Pd<sub>6</sub>Al (space group R-3m, #166), (0001) facet; DFT-r2SCAN; work function 4.84 eV
ZrIr (space group Cmcm, #63), (151) facet; DFT-r2SCAN; work function 3.98 eV
Y<sub>7</sub>In<sub>3</sub>N<sub>2</sub> (space group I4/mmm, #139), (001) facet; r2SCAN+rVV10; work function 3.27 eV
Sc<sub>2</sub>InS (space group P6<sub>3</sub>/mmc, #194), (10-11) facet; r2SCAN+rVV10; work function 3.73 eV
SrAu<sub>2</sub>Ga<sub>2</sub> (space group P4/nmm, #129), (103) facet; DFT-r2SCAN; work function 3.70 eV
Pt<sub>4</sub>Ag (space group I4/m, #87), (231) facet; DFT-r2SCAN; work function 5.17 eV
GdTl (space group P4/mmm, #123), (101) facet; DFT-r2SCAN; work function 3.64 eV
MnGaGe (space group P4/nmm, #129), (111) facet; DFT-r2SCAN; work function 4.31 eV
Ca<sub>2</sub>Nb<sub>3</sub>O<sub>8</sub> (space group C2/m, #12), (100) facet; DFT-r2SCAN; work function 2.19 eV
europium (space group Cmme, #67), (011) facet; r2SCAN+rVV10; work function 2.63 eV; vs experiment: Eu (bcc, Im-3m): work function = 2.5 eV (photoemission)
RbCu<sub>4</sub>Se<sub>3</sub> (space group P4/mmm, #123), (001) facet; DFT-r2SCAN; work function 1.55 eV
Zr<sub>3</sub>Si (space group P4<sub>2</sub>/n, #86), (211) facet; r2SCAN+rVV10; work function 4.05 eV
Ti6InBi (space group Pm-3), (111) surface; DFT-r2SCAN; work function 3.70 eV
MnFe<sub>3</sub> (space group P4/mmm, #123), (110) facet; DFT-r2SCAN; work function 4.54 eV
Ba<sub>2</sub>SnSb<sub>3</sub> (space group Pnma, #62), (201) facet; r2SCAN+rVV10; work function 3.73 eV
As<sub>3</sub>Te<sub>4</sub> (space group R-3m, #166), (0001) facet; r2SCAN+D4; work function 4.33 eV
dicobalt boride (space group I4/mcm, #140), (211) facet; DFT-r2SCAN; work function 4.95 eV
rock-salt tin monoarsenide, (110) facet; DFT-r2SCAN; work function 4.61 eV
LuRuB2 (space group Pnma), (210) surface; DFT-r2SCAN; work function 4.19 eV
CoZnSb<sub>2</sub> (space group P-3m1, #164), (02-21) facet, ISPIN = 1; DFT-r2SCAN; work function 4.46 eV
alpha-titanium (space group P6<sub>3</sub>/mmc, #194), (0001) facet; DFT-r2SCAN; work function 4.52 eV; vs experiment: work function = 4.45 eV ((0001) face)
Hf<sub>3</sub>OsCu<sub>2</sub> (space group P-3m1, #164), (10-10) facet; DFT-PBEsol; work function 3.71 eV
WCr<sub>2</sub> (space group I4/mmm, #139), (101) facet, ISPIN = 1; DFT-r2SCAN; work function 4.24 eV
rhombohedral CuTi<sub>2</sub>S<sub>4</sub>, (01-18) facet; DFT-r2SCAN; work function 4.80 eV